Simulation summary

SCAN predicts that Zr2NbHfSi4 (space group Pm) has an electronic DOS in a window of about ±0.2 eV centered on the Fermi energy of 0.379 states/eV per atom. PET-OMat-S (machine-learned potential) gives calcite-type VBO3 (space group R-3c) (ε_biax = -2.4% in the (0001) plane) a volume of 9 Å³/atom. As measured, unstrained VBO3 (R-3c) has a volume of 8.64 Å³/atom (diffraction). DFT (PBE) predicts that h-Al2Ti (uniaxial [010] strain of -1%) has an electronic DOS in a window of about ±0.2 eV centered on the Fermi energy of 0.440 states/eV per atom, an E(ε) − E(0) of 0.949 meV per atom and a uniaxial stress σ (positive in tension) of -1.796 GPa. r2SCAN meta-GGA gives YRu2VO7 (space group C2/c) a maximum local spin moment of 1.880 μB. PET-MAD-S 1.6 (machine-learned potential) gives IrPdGe (space group P63/mmc) (4 GPa) a volume of 14 Å³/atom. SevenNet-0+D3(BJ) (machine-learned potential) predicts that Al2ScLaO6 (space group I-42m) has a lowest optical phonon frequency at Γ (imaginary shown as negative) of -185.3 cm^-1. r2SCAN meta-GGA gives TiSi (space group Cmmm) an electronic DOS in a window of about ±0.2 eV centered on the Fermi energy of 0.511 states/eV per atom and an average electron speed at the Fermi level of 4.994 10⁵ m/s. WC gives TiCo (space group Pm-3m) (remark: doubtful) a total magnetic moment per atom of 0.3 μB per atom. PET-OMAD-S (machine-learned potential) predicts that ZrHfO4 (space group Pmmn) (uniaxial [010] strain of +1%) has a volume of 11 Å³/atom. DFT (PBE) predicts that Al2InP2As (space group P3m1) (strained +2.25% in shear between [1-100] and [11-20]) has a calculated direct band gap of 0.844 eV. optB88-vdW predicts that IrNi3Ge2Si2 (space group I4mm) (uniaxial [110] strain of -3%) has a calculated band gap of 0.0 eV. PBE+D3(BJ) predicts that Hf2VS6 (space group C2/m) (+2.4% biaxial strain in the (010) plane) has a total magnetic moment per atom of 0.1 μB per atom. PET-MAD-S 1.6 (machine-learned potential) predicts that Sn2HfBa3O9 (space group P4/mmm) (uniaxial [110] strain of -1%) has an E(ε) − E(0) of 1.083 meV per atom and a uniaxial stress σ (positive in tension) of -2.494 GPa. PET-OMat-S (machine-learned potential) gives MoW (space group P4/mmm) (remark: without LO-TO splitting) a maximum zone-center phonon frequency (no LO-TO splitting) of 262 cm^-1. DFT (PBEsol) gives Fe7Co4Ni3 (space group P4/mmm) (-1.5% uniaxial strain along [001]) a total magnetic moment per atom of 2.0 μB per atom. DFT (PBEsol) gives CaSO4 (space group F-43m) (1 GPa) a volume of 25 Å³/atom. Experiment gives CaSO4 (Cmcm) at ambient pressure a volume of 12.73 Å³/atom (diffraction). TPSS gives a sheet of In5GaSe6 (+2.4% biaxial strain in its plane) an electron affinity χ of 4.7 eV. vdW-DF predicts that Hg2SSe (space group P3m1) (uniaxial [0001] strain of +1%) has a volume of 31 Å³/atom. DFT (PBE) gives PbZnSe2 (space group R-3m) (on the lattice of PbZnS2) an electronic DOS in a window of about ±0.2 eV centered on the Fermi energy of 0.067 states/eV per atom. DFT (PBEsol) gives Hf2ScLaO7 (space group C2) a mh* (harmonic average over directions) of 1.596 m_0. DFT (PBE) predicts that GeSi7 (space group I-42m) (ε_biax = -1% in the (001) plane) has an E(ε) − E(0) of 2.161 meV per atom and a mean in-plane normal stress in the tension-positive convention of -1.665 GPa. DFT-LDA predicts that Sn3SiO8 (space group Immm) (remark: doubtful: it includes the strain energy of another functional's geometry) has a formation energy per atom of -2.2 eV per atom. PBE+D3(BJ) gives AlAgOSe (space group Pmm2) a volume of 24 Å³/atom. DFT (PBEsol) predicts that Sn2Au3Ni3 (space group Pmm2) has a calculated band gap of 0.0 eV.